| crystal | symmetry | case | experiment | functional | result |
|---|---|---|---|---|---|
| orthorhombic CF3I | Cmce | under an applied pressure of 0.5 GPa | - | r2SCAN+rVV10 | hole eff. mass (directional harmonic avg.) 1.549 m₀ |
| rhombohedral Mg2HfGeO6 | R3 | +1.2% [0001] uniaxial strain | - | DFT-HSE06 | calculated min. direct gap 5.962 eV; hole eff. mass (directional harmonic avg.) 1.526 m₀; elastic strain energy 0.970 meV atom⁻¹; axial stress under uniaxial loading (tensile positive) 2.715 GPa |
| monoclinic Ag7AuIn2Sb | Cm | - | - | DFT-r2SCAN | calculated Eg 0.00 eV |
| hexagonal PtCo5 | P-62m | - | - | PET-OMat-S (machine-learned potential) | second-order elastic constant C44 79.46 GPa; Poisson's ratio (Hill) 0.251; longitudinal sound speed in the polycrystalline material 4.817 km s⁻¹; S-wave velocity of the polycrystalline material 2.777 km s⁻¹; elastic-constant Debye temperature TD 404.2 K |
| monoclinic C2N4O4S3 | C2/c | under an applied pressure of 1.5 GPa | C2N4O4S3 (C2/c) at ambient pressure: volume 15.61 Å³/atom (293 K, diffraction) | r2SCAN+D3(BJ) | V/N 13.7 Å3/atom |
| trigonal ZnHg2STe2 | P3m1 | - | - | SG4 | V/N 29.2 Å3/atom |
| orthorhombic Ti6CrSb2 | Amm2 | +1% [001] uniaxial strain | - | WC | density of states within about 0.2 eV of the Fermi energy 1.087 states/eV per atom |
| orthorhombic Ga5P3Se3 | Pmm2 | - | - | BEEF-vdW | V/N 23.4 Å3/atom |
| rhombohedral ordered AlP0.5As0.5 | R-3m | - | - | PET-OMat-S+D3(BJ) (machine-learned potential) | V/N 22.2 Å3/atom |
| monoclinic CdZnPbO4 | P2/m | - | - | DFT-PBEsol | formation energy from the elements -1.09 eV per atom |
| orthorhombic WAu3 | Pmmn | - | - | DFT-PBEsol | V/N 16.5 Å3/atom |
| Co4Pd5PtNi2 | P1 | P1 order with 40% unlike pairs | - | EAM (force field) | V/N 13.1 Å3/atom |